{"formula": "Ag6Au2V", "sg": "C2/m, #12", "xc": "optPBE-vdW", "remark": "not the ground state", "N(E) within ~0.2 eV of EF [states/eV per atom]": 0.539, "spin polarization ratio near the Fermi energy [%]": 31.98, "largest single-site spin moment (m_max) [μ_B]": 2.261}
{"formula": "H6InLa", "sg": "R-3m, #166", "xc": "RPA@r2SCAN", "E_f [eV per atom]": 0.1}
{"formula": "C34H44", "sg": "P-1, #2", "case": "under 1.5 GPa pressure", "xc": "BEEF-vdW", "effective mass of electrons [m_e]": 3.76}
{"formula": "CrLaN2", "sg": "P3121, #152", "xc": "DFT (r2SCAN)", "N(E) within ~0.4 eV of EF [states/eV per atom]": 0.615}
{"formula": "BiCr2Te6", "sg": "P-31m, #162", "case": "ferromagnetic configuration", "xc": "HLE17", "net magnetic moment μ [μ_B/atom]": 0.6}
{"formula": "Ti3Cu", "sg": "Pm-3m", "case": "+0.5% biaxial strain in the (110) plane", "xc": "DFT (PBEsol)", "N(E) within ~0.2 eV of EF [states/eV per atom]": 1.671, "average Fermi velocity [10⁵ m/s]": 1.635, "ΔE vs. the undeformed cell [meV per atom]": 0.061}
{"formula": "BaPdAs", "sg": "P-6m2", "xc": "PET-MAD-S 1.6 (machine-learned potential)", "volume [Å³/atom]": 26}
{"formula": "α-NbO2", "sg": "I41/a, #88", "case": "under 6 GPa pressure", "lab value": "NbO2 (I41/a) at ambient pressure: volume 11.72 Å³/atom (diffraction)", "xc": "DFT (r2SCAN)", "volume [Å³/atom]": 11}
{"formula": "BiSnTe3", "sg": "R-3, #148", "xc": "r2SCAN+D3(BJ)", "mh* (harmonic average over directions) [m_e]": 0.399}
{"formula": "C5H5NTe3", "sg": "P-1, #2", "case": "ε_biax = -1.2% in the (001) plane", "xc": "HSE06+D3(BJ)", "theoretical bandgap energy [eV]": 0.8}
{"formula": "ClCsGeO6", "sg": "P312, #149", "case": "+1.6% strain along [11-20], no Poisson relaxation", "xc": "optB88-vdW", "remark": "doubtful", "mh* (harmonic average over directions) [m_e]": 6.155}
{"formula": "La2OsRhSi4", "sg": "Amm2, #38", "xc": "DFT (r2SCAN)", "N(E) within ~0.2 eV of EF [states/eV per atom]": 0.404}
{"formula": "F6IRb", "sg": "R-3m, #166", "xc": "DFT (r2SCAN)", "photon energy at which the absorption coefficient reaches 10 μm⁻¹ [eV]": 4.226, "R at 589 nm [%]": 6.722, "n(589 nm)": 1.700, "optical extinction coefficient at a wavelength of 589 nm": 0.000, "n(193 nm)": 1.597, "optical extinction coefficient at a wavelength of 193 nm": 0.000}
{"formula": "HPRb", "sg": "P1, #1", "xc": "DFT (r2SCAN)", "theoretical bandgap energy [eV]": 2.1}
{"formula": "AgCuSn6", "sg": "R-3, #148", "xc": "PET-OMat-S (machine-learned potential)", "E_f [eV per atom]": 0.1}
{"formula": "Hf11Ru", "sg": "Immm", "xc": "PET-OMAD-S (machine-learned potential)", "remark": "without LO-TO splitting", "highest phonon wavenumber at q = 0 (without LO–TO splitting) [cm⁻¹]": 171}
{"formula": "VMo2TaSe8", "sg": "P3m1", "case": "+1.5% uniaxial strain along [11-20], other dimensions held", "xc": "hybrid DFT (HSE06)", "theoretical bandgap energy [eV]": 0.0}
{"formula": "FeAl5", "sg": "P-62m", "xc": "DFT (PBEsol)", "net magnetic moment μ [μ_B/atom]": 0.0}
{"formula": "AgCoRuV", "sg": "Pmmm, #47", "xc": "PBEsol+SOC", "remark": "doubtful", "theoretical bandgap energy [eV]": 0.0}
{"formula": "C2Lu3", "sg": "P-3m1, #164", "xc": "PET-MAD-S 1.6 (machine-learned potential)", "lowest q = 0 optical phonon frequency ν_opt (minus sign if imaginary) [cm⁻¹]": 74.95}
{"formula": "NiPbBr6", "sg": "R-3", "xc": "DFT (PBEsol)", "bulk elastic modulus [GPa]": 30}
{"formula": "Co2FeNi", "sg": "I-4m2, #119", "case": "+1.6% (001) biaxial strain, out-of-plane dimension fixed", "xc": "DFT (r2SCAN)", "avg. in-plane stress (+ = tension) [GPa]": 6.077}
{"formula": "AsBi6PSc8", "sg": "Immm, #71", "case": "ε_biax = -0.5% in the (100) plane", "xc": "BEEF-vdW", "volume [Å³/atom]": 26}
{"formula": "Ba3CaO6Sr2", "sg": "C2, #5", "xc": "hybrid DFT (HSE06)", "volume [Å³/atom]": 19}